DFT results

- IrCo2Cu2Al in Imm2: DFT (PBEsol) atomic volume 12 A^3/atom
- KYCoCl₆ in P312: PBEsol+SOC net magnetization 0.3 μB per atom
- Ca₆Zn₂N in Fm-3m: DFT (r2SCAN) mass density 2.593 g/cm^3, average distance from each atom to its closest neighbor 2.635 angstrom, a-axis length 9.956 angstrom, average distance from the Zn site to its 12 nearest neighbors 3.522 angstrom
- ZrPo in P6₃/mmc: MS1 atomic volume 25 A^3/atom [experimental value: volume = 24.30 Å³/atom (diffraction)]
- Ca₂ZnO₃ in P-3m1: PBEsol+D3(BJ) (remark: without LO-TO splitting) maximum zone-center phonon frequency (no LO-TO splitting) 540 cm⁻¹
- BaP₂O₄H₄ in Ccce, uniaxial [001] strain of +1%, laterally clamped: HSE06+D3(BJ) calculated E_gap 6.5 eV
- Ni₂Co₇ in Immm: N12 net magnetization 1.3 μB per atom
- WTa₂S₄Se₂ in P-6m2, (0001) in-plane biaxial strain of -1.5%: r²SCAN+D3(BJ) a-axis length 3.265 angstrom, c 19.29 angstrom, mass density 7.760 g/cm^3, average distance from each atom to its closest neighbor 2.476 angstrom, shortest center-to-vertex distance in the Ta coordination polyhedron 2.451 angstrom, largest Ta–ligand distance in the first coordination shell 2.455 angstrom
- CdO in Fm-3m, +2.25% uniaxial strain along [001], other dimensions held: DFT (r2SCAN) average distance from each atom to its closest neighbor 2.362 angstrom, shortest center-to-vertex distance in the Cd coordination polyhedron 2.362 angstrom, largest Cd–ligand distance in the first coordination shell 2.415 angstrom
- Hf₄N₃ in R-3m: TM average DOS within approximately ±0.2 eV of the Fermi level 0.365 states/eV per atom
- Fe₂AlS₂ in I4/mmm, in the Fe₂TlS₂ lattice: DFT (r2SCAN) average distance from each atom to its closest neighbor 2.400 angstrom, average distance from the Al site to its 20 nearest neighbors 3.557 angstrom
- WC-type niobium mononitride in P-6m2, sheared by +3% between the [11-20] and [1-100] axes: DFT-LDA average DOS within approximately ±0.2 eV of the Fermi level 0.117 states/eV per atom, elastic strain energy 5.811 meV/atom, τ 5.988 GPa
- Sn₄SSe₃ in C2/m, uniaxially strained by -2.4% along [001]: DFT (r2SCAN) atomic volume 26 A^3/atom
- Pd10CdGaAs2 in Pmmm: DFT (r2SCAN) ΔHf -0.5 eV/atom
- Nb₂AuC in P6₃/mmc, (11-20) in-plane biaxial strain of +3%: PBEsol+DMFT maximum dynamically screened moment of a d shell in the paramagnetic state 0.070 Bohr magnetons, maximum instantaneous local moment of a d shell 1.698 Bohr magnetons, quasiparticle mass renormalization 1.078
- Ag2B2S2TeSe in C2: DD-RSH-CAM+SOC calculated direct gap Eg,dir 2.367 eV
- Sr₃Cd₂O₅ in Immm: MACE-MPA-0 (machine-learned potential) bulk modulus K 78 GPa
- Pb₃CdSeTe₃ in Cm: DFT (r2SCAN) atomic volume 32 A^3/atom
- pyrite platinum pernitride, (111) in-plane biaxial strain of -0.5%: r²SCAN+rVV10 hole eff. mass (directional harmonic avg.) 0.270 m0, elastic strain energy 0.842 meV/atom, mean in-plane stress σ∥ (positive = tensile) -2.765 GPa
- Sc6WO12 in R-3, at 3 GPa: DFT (r2SCAN) (remark: doubtful) CBM effective mass 4.58 m0
- Lu3ScSb4 in Pm-3m: hybrid DFT (HSE06) calculated E_gap 0.0 eV
- MoCo₃ in R-3m: PBEsol+DMFT maximum dynamically screened moment of a d shell in the paramagnetic state 0.270 Bohr magnetons, maximum instantaneous local moment of a d shell 1.773 Bohr magnetons, quasiparticle mass renormalization 1.537
- Rb₂GeClBr₃ in Immm: DFT (r2SCAN) mass density 3.516 g/cm^3, average distance from each atom to its closest neighbor 2.916 angstrom, a-axis length 5.217 angstrom, lattice constant b 5.430 angstrom, c 17.30 angstrom, average distance from the Rb site to its 9 nearest neighbors 3.659 angstrom
- Hf₂CN₄ in P-3m1, +3% (0001) biaxial strain, out-of-plane dimension fixed: r²SCAN0 calculated direct gap Eg,dir 4.554 eV